Computed values

orthorhombic MgSrF₄ (Cmc2₁, orthorhombic) | HSE06 | calculated bandgap energy: 9.2 eV
rhombohedral MoNaO₂ (R3̄m, rhombohedral) | r2SCAN+rVV10 | calculated bandgap energy: 0.0 eV
KHSO4 (P1) | DD-RSH-CAM | calculated bandgap energy: 11.0 eV
Ca4Ni5Si10 (Immm) | r2SCAN | calculated bandgap energy: 0.0 eV
cubic CoCs₃F₆ (Fm3̄m, cubic) | r2SCAN | calculated bandgap energy: 2.7 eV
orthorhombic TcCsO₄ (Pnma, orthorhombic) | an optimally tuned hybrid with spin-orbit coupling | calculated bandgap energy: 6.5 eV
trigonal K₄Cs₅As₃ (P3̄m1, trigonal) | HSE06 | calculated bandgap energy: 1.6 eV
AgBiOS (Pcca) | r2SCAN+rVV10 | calculated bandgap energy: 1.6 eV [measured: AgBiOS (tetragonal ZrSiCuAs type, P4/nmm): band gap 1.5 eV (powder, diffuse reflectance UV-Vis)]
W2OsB2 (Immm) | r2SCAN | calculated bandgap energy: 0.0 eV
Cd(OH)Br (P63mc) | HSE06 | calculated bandgap energy: 2.9 eV
Ba(PF6)2 (P-1) | rev-vdW-DF2 | calculated bandgap energy: 7.4 eV
Na2CaMgF6 (R3) | r2SCAN0 | calculated bandgap energy: 10.3 eV